| crystal | symmetry | case | functional | calculated bandgap energy [eV] | experiment |
|---|---|---|---|---|---|
| hexagonal CaAg3Si2 | P6/mmm | with the lattice vectors of CaAg3Ga2 | HSE06 | 0.0 | - |
| trigonal InGa2Al3Sb6 | P3m1 | at 2 GPa | HSE06 | 0.9 | - |
| tetragonal Ti4ZrC4 | I4/m | - | HSE06 | 0.0 | - |
| orthorhombic BaAgAsO4 | Cmcm | - | HSE06 | 3.2 | - |
| tetragonal copper gallium sulfide | I-42d | with the lattice vectors of CuInS2 | HISS | 2.1 | unstrained CuGaS2 (chalcopyrite, I-42d): band gap 2.4 eV (direct) |
| cubic Ni4SnSiO8 | F-43m | at 8 GPa | vdW-DF | 0.7 | - |
| rhombohedral SrGa2H6 | R3m | - | rVV10 | 2.2 | - |
| hexagonal barium disilicide | P6/mmm | biaxial ε∥ = -3%, (11-20) plane | rSCAN | 0.0 | unstrained BaSi2 (orthorhombic BaSi2 type, Pnma): band gap 1.3 eV (300 K, indirect) |
| Ca3BSbO3 | P63/mmc | - | PBEsol | 2.1 | - |
| quartz (silica) | P3221 | +0.5% uniaxial strain parallel to [0001] | SOGGA11-X | 9.6 | unstrained SiO2 (quartz, P3121): band gap 9.0 eV (approximate) |
| VWN2 | P-62m | - | PBEsol | 0.0 | - |
| Mg2TaN3 | Cmc21 | - | HSE06 | 4.2 | - |
| vacancy-ordered double perovskite Cs2PtCl6 | Fm-3m | - | GW (G0W0@PBE) | 4.3 | optical gap 2.16 eV (powder) |
| tetragonal Zr2Co | I4/mmm | with the lattice vectors of Ti2Co | N12 | 0.0 | unstrained Zr2Co (I4/mcm): band gap 0 eV (a metal, no gap) |
| Ba2CuZn | R3m | at 3 GPa | PBEsol | 0.0 | - |
| orthorhombic MoIr5 | Cmmm | at 8 GPa | r2SCAN | 0.0 | - |
| rhombohedral CdZn3Se4 | R3m | - | PBEsol+D3(BJ) | 0.7 | CdZn3Se4 (alloy, F-43m): band gap 2.46 eV (film, 15 K, photoluminescence) |
| cubic titanium phosphide | Fm-3m | with the lattice vectors of AlP | HSE06 | 0.0 | - |
| rhombohedral BeZn4SSe4 | R3m | - | r²SCAN+SOC | 2.1 | - |
| CsRbAu2O4 | Amm2 | at 1 GPa | r2SCAN | 1.9 | - |
| monoclinic CsRb2InBr4 | P2/m | +2.4% uniaxial strain parallel to [010] | HSE06 | 4.0 | - |
| tetragonal Ni4AgAl5 | P4/mmm | - | HSE06 | 0.0 | - |
| orthorhombic Al3BSb4 | Amm2 | - | HSE06 | 0.4 | - |
| rhombohedral Li3AgCl4 | R3m | - | HSE06 | 4.2 | - |